According to vdW-DF-cx, hexagonal nickel carbide in P6_322 has a theoretical band gap of 0.00 eV.

At the WC level, orthorhombic Mo2RhPt intermetallic in Cmmm shows a density of states within about 0.2 eV of the Fermi level of 0.748 states/eV per atom and a mean Fermi velocity of 4.573 10⁵ m/s.

According to r2SCAN+rVV10, trigonal W2Se3Te in P3m1 (fixed Ti2Se3Te cell) (remark: doubtful: the gap is so narrow that the bands may be crossed or inverted) has a theoretical band gap of 0.05 eV.

At the DFT-PBEsol level, TlBiTe in Pnma shows a density of 8.851 g/cm³, a mean distance to the nearest neighbour of 3.061 Å, a lattice constant a of 19.71 Å, a lattice constant b of 4.488 Å, a lattice constant c of 4.589 Å and a mean distance from the Tl site to its 4 nearest neighbours of 3.347 Å.

At the RPA@r2SCAN level, LiSc2BiO6 in R3 (R3 order with 75% unlike pairs) shows an energy relative to the R3 order with 100% unlike pairs of -14.35 meV/atom.

According to DFT-PBEsol, CaCu2S2 in P-3m1 has a hole mass (harmonic mean over directions) of 0.387 m_e.

According to SevenNet-l3i5 (machine-learned potential), monoclinic Mn7Ni3 intermetallic in C2/m (remark: not the ground state; without LO-TO splitting) has a highest zone-center phonon of 302 cm⁻¹.

At the DFT-r2SCAN level, Ba2TlNbO6 in I4/m shows a volume of 15.0 Å³ per atom.

At the optB86b-vdW level, orthorhombic Cd2Mg2SSe2Te in Amm2 shows a theoretical smallest direct gap of 1.020 eV.

According to DFT-r2SCAN, YPt2Ge2 in P4/nmm (at 6 GPa) (remark: doubtful: the cell's symmetry or starting geometry may have kept it from a lower structure) has a volume of 17.6 Å³ per atom.

According to DFT-PBEsol, Ti2Zr2O in P4/mmm has a volume of 16.2 Å³ per atom.

According to BEEF-vdW, cubic BaCu3O4 (barium copper oxide) in Pm-3n has a reflectance at 589 nm of 30.73 %, a refractive index at 589 nm of 1.811, an extinction coefficient at 589 nm of 1.599, a refractive index at 193 nm of 1.242 and an extinction coefficient at 193 nm of 0.939.

According to PET-OMat-S (machine-learned potential), NbW5Mo2 in I4/mmm has a volume of 16.3 Å³ per atom.

According to DFT-r2SCAN, cubic CaNi3O4 (calcium nickel oxide) in Pm-3n has a formation energy of -1.65 eV per atom.

According to MACE-MPA-0 (machine-learned potential), W2Ir3Zn in P4/mmm has a lowest optical phonon at the zone centre (negative if imaginary) of 67.38 cm⁻¹.

In the lab, unstrained SiC (4H, P63mc) shows a band gap of 3.26 eV (below 5 K). According to DFT-r2SCAN, 4H-silicon carbide in P6_3mc (sheared by +4.5% between the [1-100] and [11-20] axes) has a theoretical band gap of 2.19 eV.

According to HSE06+D3, monoclinic C2H8BrN in C2/m (fixed C2H8IN cell) has a theoretical smallest direct gap of 5.892 eV.

When HgS (F-43m) is measured, the optical gap is 0.54 eV (film, absorption edge from transmission and reflection). At the B3LYP level, beta-HgS in F-43m (remark: doubtful: the run may have ended in a false, metastable or unconverged electronic or spin state) shows a theoretical band gap of 0.00 eV.

At the SevenNet-l3i5 (machine-learned potential) level, rhombohedral Cr3Mo3Sn2 intermetallic in R-3 shows a shear modulus (Hill average) of 43.80 GPa, a Young's modulus (Hill average) of 122.4 GPa, an elastic constant C11 of 276.9 GPa, an elastic constant C12 of 179.2 GPa, an elastic constant C13 of 167.2 GPa and an elastic constant C33 of 222.6 GPa.

According to DFT (LDA), CdZrN2 in I41/amd has an elastic Debye temperature of 489.5 K.

According to HISS, Ti5Al2C3 in R-3m (+1% uniaxial strain along [11-20]) has a volume of 12.9 Å³ per atom.

According to DFT-r2SCAN, tetragonal NbW7 intermetallic in P4/mmm ([110] axis strained by +3.6%, remaining dimensions unchanged) has a density of states within about 0.2 eV of the Fermi level of 0.345 states/eV per atom, an energy relative to the unstrained cell of 31.99 meV/atom and a uniaxial stress, positive in tension of 16.84 GPa.

According to HSEsol+SOC, Fr2ZnCdAs2 in P-6m2 (+1.5% biaxial strain in the (0001) plane) has a volume of 33.6 Å³ per atom.

According to HSE06+BSE, Sn3P4 in P-43m (+1.6% biaxial strain in the (111) plane, other dimensions held) has a median energy of the optical transitions of 3.614 eV.